scheelite SmVO4: calculated and measured properties

Lattice constant a: calculated: GGA-PBEsol 5.08 Å | lab: 5.109 Å (powder, X-ray diffraction)
Bulk modulus: calculated: r²SCAN 152 GPa; HSE 149 GPa | lab: 133 GPa (powder, high-pressure XRD in methanol-ethanol-water)